compound  space group  system  functional  remark  result  experimental value
wolframite-type ScTaO4  P2/c  -  PBEsol  -  V/N 11.6 Å3/atom  -
α-SnSe  #62  -  LDA  -  calculated min. direct gap 0.589 eV  smallest direct gap 1.07 eV (orthorhombic (GeS-type, Pnma), single crystal, 20 K, photoreflectance)
NbVAs4  #8  -  PBE  doubtful  G_H 92.41 GPa; isotropic Young's modulus in the Voigt–Reuss–Hill (VRH) scheme 221.6 GPa; Hill-averaged Poisson ratio 0.199; polycrystalline P-wave velocity 5.899 km/s; transverse wave speed c_T in a polycrystalline solid 3.615 km/s; Debye temperature (elastic) 458.9 K  -
W2Mo(010) surface  #69  8.9 Å film  PBEsol  -  work function φ 4.87 eV  -